Calculated properties

Tl$_3$Cs$_2$I$_2$Br$_3$ in C2/m was studied in PBEsol, where its cell volume per atom equals 42.5 Å^3/atom. Within LDA, Nb$_2$PtSe$_6$ in C2/m is found to have a mean density of states in a window of roughly ±0.4 eV centred on E$_F$ of 0.230 states/eV per atom. Within r2SCAN+rVV10, SnSr$_2$O$_4$ in Cmce is found to have a computed largest energy gap near the Fermi level of 3.719 eV and a computed energy of the lowest unoccupied state relative to the highest occupied state of 3.719 eV. In experiments on it, the optical gap is 4.6 eV (roughly, at an unstated temperature, by optical absorption). Within HISS, the ordered Hg$_{0.5}$Zn$_{0.5}$S(010) surface in Pna2$_1$ (15.9 Å slab) (remark: doubtful: it includes the strain energy of another functional's geometry) is found to have a surface energy per unit area of 0.33 J m-2. A neutral P vacancy (V$_{P}$) (site 5 of 7) in Ga$_4$B$_3$P$_7$ in Cm (42-atom simulation cell, with respect to the elemental phases) was studied in PBEsol, where its defect formation enthalpy ΔH$_f$ equals 2.81 eV. Within HSE12, the PtSeTe(010) surface in P2$_1$/m (9.8 Å slab) is found to have a mean density of states in a window of roughly ±0.2 eV centred on E$_F$ of 0.190 states/eV per atom. A neutral Br vacancy (V$_{Br}$) in TaCl$_3$Br in Immm (30-site supercell) was studied in r2SCAN+D3(BJ), where its average outward breathing displacement of the defect's nearest neighbours equals 0.041 Å and its largest displacement magnitude among host-lattice atoms equals 0.180 Å. Hf substituting for Nb (Hf$_{Nb}$) in CuRuNb in I4mm (1 in every 9 substituted) was studied in r2SCAN, where its energy of substitution equals -0.78 eV. CrBr$_2$ in P4$_2$/mnm was studied in r2SCAN, where its largest single-site spin moment (m$_{max}$) equals 3.571 μB. Within r2SCAN+rVV10, an isolated sheet of Cr$_2$NbSe$_6$ in C2/m (thickness 1 layer) is found to have a mean density of states in a window of roughly ±0.2 eV centred on E$_F$ of 0.348 states/eV per atom, a spin polarization around the Fermi energy of 54.09 % and a largest single-site spin moment (m$_{max}$) of 2.837 μB. A neutral Pd vacancy (V$_{Pd}$) in Pd$_2$Ca$_3$ in P4/mbm (supercell size: 30 atoms, chemical potential limit: Ca-rich) was studied in MACE-MPA-0 (machine-learned potential), where its defect formation enthalpy ΔH$_f$ equals -0.07 eV. Within r2SCAN, the FeHfGe(001) surface in I4/mmm (6.6 Å slab) is found to have a computed band gap of 0.00 eV. the InCoTiHf(110) surface in P4mm (8.4 Å slab) was studied in PBEsol, where its workfunction equals 4.17 eV. khatyrkite (CuAl$_2$) was studied in MS1, where its R(589 nm) equals 71.60 %, its refractive index at 589 nm equals 3.396, its imaginary part of the refractive index at 589 nm equals 5.339, its refractive index at 193 nm equals 0.541 and its imaginary part of the refractive index at 193 nm equals 2.158. Within r2SCAN, the (010) surface of Cu2ZnSiSSe3 in Cm (15.4 Å film) is found to have a surface energy per unit area of 0.55 J m-2. Nb$_4$Pb$_2$Ba$_3$O$_{15}$ in P3m1 was studied in r2SCAN, where its formation energy from the elements equals -2.88 eV/atom. Neutral antisite Cr on the Mg sublattice (Cr$_{Mg}$) (next to 1 Cr, 1 Ga and 10 Mg) in GaCrMg$_{14}$ in P$\bar{6}$m2 (32-site supercell) was studied in HSE06, where its mean density of states in a window of roughly ±0.4 eV centred on E$_F$ equals 0.318 states/eV per atom, its spin polarization around the Fermi energy equals -7.48 %, its net spin magnetic moment per cell equals 13.05 μB and its largest single-site spin moment (m$_{max}$) equals 4.351 μB. Mn substituting for Mg (Mn$_{Mg}$) in Cu$_5$Mg in P6/mmm (1 in every 6 substituted) was studied in SevenNet-0 (machine-learned potential), where its energy of substitution equals 1.30 eV. Ta substituting for Ti (Ta$_{Ti}$) in Ti$_2$SiAs$_3$ in P$\bar{4}$m2 (1 in every 8 substituted) was studied in mBEEF (remark: doubtful: it includes the strain energy of another functional's geometry), where its energy of substitution equals 0.66 eV. Sb2SSe2 in C2/m was studied in PBE0, where its computed band gap equals 0.85 eV. Measurements on Sb2SSe2 (alloy, Pnma) find a band gap of 1.25 eV (nanostructure, optical absorption). A neutral Al vacancy (V$_{Al}$) in ordered Ga$_{0.75}$Al$_{0.25}$Se in P6$_3$mc (48-atom simulation cell, with respect to the elemental phases) was studied in r2SCAN+D3(BJ)-ATM (remark: doubtful: it includes the strain energy of another functional's geometry), where its defect formation enthalpy ΔH$_f$ equals 3.39 eV. the Al$_5$AgW$_2$Ti(010) surface in Fmm2 (13.5 Å slab) was studied in PBEsol, where its mean nearest-neighbour (NN) spacing equals 2.617 Å, its film thickness (nucleus to nucleus) equals 11.58 Å and its separation of the closest pair of atoms equals 2.537 Å. A neutral In vacancy (site 2 of 3) in In3GaP4 in I212121 (32-atom cell) was studied in PBEsol+D3(BJ), where its computed largest energy gap near the Fermi level equals 0.823 eV and its computed energy of the lowest unoccupied state relative to the highest occupied state equals 0.000 eV. As measured, In0.75Ga0.25P (P63mc) has a band gap of 1.6 eV (nanostructure, 10 K, photoluminescence assigned to band-to-band emission). the Zn$_5$ZrMg$_4$(110) surface in P4/mmm (4.5 Å slab) was studied in PET-OMat-S (machine-learned potential), where its surface energy per unit area equals 0.78 J m-2. A neutral Ir-on-Mo antisite (site 2 of 3) in V6Mo5Ir in Immm (24-atom cell) was studied in PBEsol, where its mean density of states in a window of roughly ±0.4 eV centred on E$_F$ equals 0.601 states/eV per atom. Within rev-vdW-DF2, a neutral Ba vacancy (V$_{Ba}$) (next to 3 Se and 4 Te) in BaTeSe in Imm2 (36-atom simulation cell, with respect to the elemental phases) (remark: doubtful: it includes the strain energy of another functional's geometry) is found to have a defect formation enthalpy ΔH$_f$ of 5.04 eV. the VNaF$_4$(001) surface in P2$_1$/c (7.3 Å slab) was studied in PBEsol, where its largest single-site spin moment (m$_{max}$) equals 1.620 μB. Nb$_4$LiO$_6$ in Pmmm was studied in r2SCAN, where its mean density of states in a window of roughly ±0.4 eV centred on E$_F$ equals 0.246 states/eV per atom. ZnSiO$_3$ ilmenite was studied in HLE17, where its computed largest energy gap near the Fermi level equals 4.891 eV and its computed energy of the lowest unoccupied state relative to the highest occupied state equals 4.891 eV. Within MACE-MPA-0 (machine-learned potential), Zr$_2$In$_3$Tl$_5$Te$_8$ in P1 is found to have a VRH shear modulus G of 7.44 GPa, a Hill-averaged Young's modulus of 18.56 GPa, a highest Γ-point phonon frequency of the simulation cell of 134.1 cm⁻¹, a Poisson's ratio (Voigt–Reuss–Hill average) of 0.247, a polycrystalline longitudinal sound velocity of 1.802 km/s and a polycrystalline shear wave velocity of 1.044 km/s. Sb substituting for S (Sb$_{S}$) in SnTaS$_2$Se$_2$ in P$\bar{3}$m1 (1 in every 8 substituted) was studied in PBEsol (remark: doubtful: it includes the strain energy of another functional's geometry), where its energy of substitution equals 1.98 eV. Within PBEsol, the tetragonal Rh$_2$MnSb(100) surface (6.1 Å slab) is found to have a magnetization M of 1.02 μB/atom.